1. SnGeSe3 [P-31m]: HSE06 hybrid DFT theoretical band gap 0.00 eV
2. PtAgCu2(110) surface [P4/mmm], d_slab = 5.9 Å: r2SCAN meta-GGA theoretical band gap 0.00 eV
3. NbPtS4 [P2/m]: rVV10 theoretical band gap 0.00 eV
4. imiterite (Ag2HgS2) [P21/c]: HSE06 hybrid DFT theoretical band gap 1.48 eV
5. IrSb2(010) surface [P21/c], d_slab = 13.1 Å: HSE06 hybrid DFT theoretical band gap 0.25 eV [experiment: bulk IrSb2 (P21/c): band gap 0.98 eV (polycrystal, from high-temperature transport measurements)]
6. Zr5TiBSb2 [Amm2]: vdW-DF-C09 theoretical band gap 0.00 eV
7. LiRuO3 [P21/m]: HSE12s theoretical band gap 0.00 eV
8. MgCdSeTe [R3m]: HSE06 hybrid DFT theoretical band gap 1.81 eV
9. MgBeC2N4 [C222]: r2SCAN meta-GGA theoretical band gap 4.20 eV
10. MgHgO2(001) surface [C2/c], d_slab = 5.3 Å: HISS theoretical band gap 4.78 eV
11. Sc6Zr2Ag, (10-10)-oriented film, ~15 Å thick, indexed on the ordered crystal's axes: HSEsol theoretical band gap 0.00 eV
12. WCr4(110) surface [I4/m], d_slab = 13.7 Å: HSE06 hybrid DFT theoretical band gap 0.00 eV
13. Bi2Te2S [C2/m]: B3LYP theoretical band gap 0.99 eV [experiment: Bi2Te2S (R-3m): band gap 0.22 eV (polycrystal, from the Seebeck coefficient against temperature)]
14. Li2ScInTe4 [Fdd2]: HSE06 hybrid DFT theoretical band gap 0.48 eV
15. AgVF6 [C2/m]: r2SCAN meta-GGA theoretical band gap 1.06 eV
16. K2ZrF6 [C2/c]: r2SCAN meta-GGA theoretical band gap 6.41 eV
17. zircon-type ScVO4(110) surface [I41/amd], d_slab = 9.6 Å: HISS theoretical band gap 4.83 eV [experiment: bulk ScVO4 (I41/amd): optical gap 3.49 eV (77 K, lowest band of the luminescence excitation spectrum)]
18. Ru2PtNiAl4(110) surface [P4/mmm], d_slab = 6.4 Å: HSE12 theoretical band gap 0.00 eV
19. ZrTa2Al4(101) surface [I4/mmm], d_slab = 12.6 Å: r2SCAN meta-GGA theoretical band gap 0.00 eV
20. TaW2S6 [Cm], 2D sheet, 1-layer slab: EV93 theoretical band gap 0.00 eV
21. Na3AgTe4O14 [C2/m]: HSE06 hybrid DFT theoretical band gap 1.15 eV
22. KIrS2 [R3m], (11-20) surface, 9.2 Å film: HISS+SOC theoretical band gap 1.69 eV
23. Nb6CoRh [Pm-3]: HISS theoretical band gap 0.00 eV
24. KNaTl2O2(010) surface [Cm], d_slab = 5.3 Å: HISS theoretical band gap 1.63 eV